PdAu2In3Sn (P-1) | DFT-PBEsol | density of states within about 0.4 eV of the Fermi energy: 0.357 states/eV per atom
(110)-oriented MnFe3Ni surface (I4mm), slab thickness = 3.9 Å | DFT-r2SCAN (remark: doubtful) | vacuum work function: 4.42 eV
Sc2H2ClBr3 (P3m1), selenium substitutional on bromine (Se_Br) (site 3 of 3), 1-in-12 replacement | DSH (remark: doubtful: the cells may be in different spin or electronic states, so their differences needn't come from the stated change) | calculated widest band gap in the vicinity of the Fermi level: 3.612 eV | calculated energy gap between occupied and unoccupied states: 0.000 eV | total spin magnetic moment of the cell: 0.500 Bohr magnetons | largest atomic spin magnetic moment: 0.265 Bohr magnetons
CaMg3O8 (R-3) | DD-PBE0 | calculated VBM–CBM gap: 7.35 eV
beta-MgMoO4, antimony substitutional on molybdenum (Sb_Mo) (site 2 of 2), 1-in-4 replacement | DFT-HSE06 | calculated widest band gap in the vicinity of the Fermi level: 3.595 eV | calculated energy gap between occupied and unoccupied states: 0.715 eV | total spin magnetic moment of the cell: 1 Bohr magnetons | largest atomic spin magnetic moment: 0.408 Bohr magnetons; vs experiment: undoped MgMoO4 (C2/m): band gap = 4.97 eV (single crystal, optical absorption edge)
RbTlAu2I4 (I222) | r²SCAN+rVV10 | V/N: 38.0 Å3/atom
ordered Ge0.6Si0.4 (C2/c), gallium substitutional on germanium (Ga_Ge) (site 1 of 3), 1-in-18 replacement | DFT-PBEsol | ΔE_sub: 0.38 eV
ordered Ta0.375Nb0.625P (Cm), neutral phosphorus vacancy defect (Vac_P) (site 4 of 8), 32-atom host supercell | r²SCAN+SOC | density of states within about 0.4 eV of the Fermi energy: 0.306 states/eV per atom